rSCAN gives the (110) surface of ZrAu (P4/mmm) (10.7 Å film) a calculated band-gap energy of 0.0 eV.
HISS gives the (110) facet of cubic SrGeF<sub>6</sub> (strontium hexafluorogermanate) (Fm-3m, No. 225) (slab thickness = 8.9 Å) a calculated band-gap energy of 7.9 eV.
DFT (PBEsol) gives the rhombohedral IrRbTe<sub>2</sub> (11-20) surface (R-3m, No. 166) (slab thickness = 6.2 Å) a calculated band-gap energy of 0.0 eV.
hybrid DFT (HSE06) predicts that the (100) facet of orthorhombic NaNiO<sub>2</sub> (sodium nickelate) (Pmmn, No. 59) (slab thickness = 11.2 Å) (remark: doubtful) has a calculated band-gap energy of 1.1 eV.
WC predicts that a (100)-oriented slab of SnAgPd<sub>4</sub> (approximately 8 Å thick, indexed in the unit cell of the ordered structure) has a calculated band-gap energy of 0.0 eV.
TASK gives orthorhombic KHS (potassium bisulfide) (Pmc2<sub>1</sub>, No. 26) a calculated band-gap energy of 5.6 eV.
hybrid DFT (HSE06) gives CoVO4 (Cmcm) a calculated band-gap energy of 3.1 eV.
DFT (r2SCAN) gives orthorhombic PtNa<sub>2</sub>S<sub>2</sub> (Cmc2<sub>1</sub>, No. 36) a calculated band-gap energy of 1.4 eV.
hybrid DFT (HSE06) gives the rock salt cadmium(II) oxide (001) surface (slab thickness = 21.2 Å) a calculated band-gap energy of 0.9 eV. Measurements on bulk CdO (Fm-3m) find a band gap of 0.8 eV.
DFT (r2SCAN) gives the monoclinic W<sub>5</sub>V<sub>4</sub> (001) surface (C2/m, No. 12) (slab thickness = 13.0 Å) a calculated band-gap energy of 0.0 eV.
PBEsol+SOC predicts that the (110) surface of RuFeAl2 (Fm-3m) (4.1 Å film) has a calculated band-gap energy of 0.0 eV.
hybrid DFT (HSE06) gives orthorhombic ordered BaSe<sub>0.75</sub>Te<sub>0.25</sub> (Pmmm, No. 47) a calculated band-gap energy of 2.6 eV.
BEEF-vdW predicts that monoclinic Hg<sub>4</sub>CdZnSe<sub>2</sub>Te<sub>4</sub> (C2, No. 5) has a calculated band-gap energy of 1.3 eV.
DFT (r2SCAN) gives the monoclinic MnBaAs<sub>2</sub>O<sub>8</sub> (100) surface (C2/m, No. 12) (slab thickness = 4.0 Å) (remark: not the ground state; doubtful: the gap is so narrow that the bands may be crossed or inverted) a calculated band-gap energy of 0.0 eV.
DFT (r2SCAN) predicts that a (10-10)-oriented slab of ordered TaW<sub>4.5</sub>Mo<sub>0.5</sub> (thickness ≈ 8 Å, indexed as {211} in the underlying cubic cell) has a calculated band-gap energy of 0.0 eV.
r²SCAN+SOC predicts that the rhombohedral Cu<sub>5</sub>Rh (10-10) surface (R32, No. 155) (slab thickness = 5.1 Å) has a calculated band-gap energy of 0.0 eV.